Computed values

CoHfN (P4/nmm) / r2SCAN / K_0: 239 GPa
RbScTiO4 (P-1) / r²SCAN+rVV10 / K_0: 80 GPa
GdRhO3 (Cmcm) / r2SCAN / K_0: 212 GPa
CaMgO2 (R-3m) / r2SCAN / K_0: 136 GPa
RuCu4Zn2 (R-3m) / r2SCAN / K_0: 164 GPa
AuMo2S4Br (Cmm2) / r²SCAN+rVV10 / K_0: 41 GPa
NaGaTe2 (I4/mcm) / r²SCAN+rVV10 / K_0: 27 GPa
strontium disilicide (P-3m1), no spin / r2SCAN / K_0: 60 GPa; vs experiment: SrSi2 (SrSi2 type, P4332): bulk modulus = 50.3 GPa
KGdSe2 (R-3m) / r2SCAN / K_0: 39 GPa
Heusler Cu2ZrIn / r2SCAN / K_0: 130 GPa
Sr3Al2Si4 (P-62m) / r2SCAN / K_0: 59 GPa
KAlSe2 (I4/mcm) / PBE / K_0: 23 GPa
beta-MoB2 (R-3m) / r2SCAN / K_0: 312 GPa; vs experiment: bulk modulus = 296 GPa (powder, synchrotron XRD in diamond anvil cell)
AuGaSn (P4/nmm) / r2SCAN / K_0: 79 GPa
SrCaGa3Al (P3m1) / r2SCAN / K_0: 45 GPa
Re2P (Pnma), no spin / r2SCAN / K_0: 316 GPa; vs experiment: Re2P (Pnma): bulk modulus = 304 GPa (powder)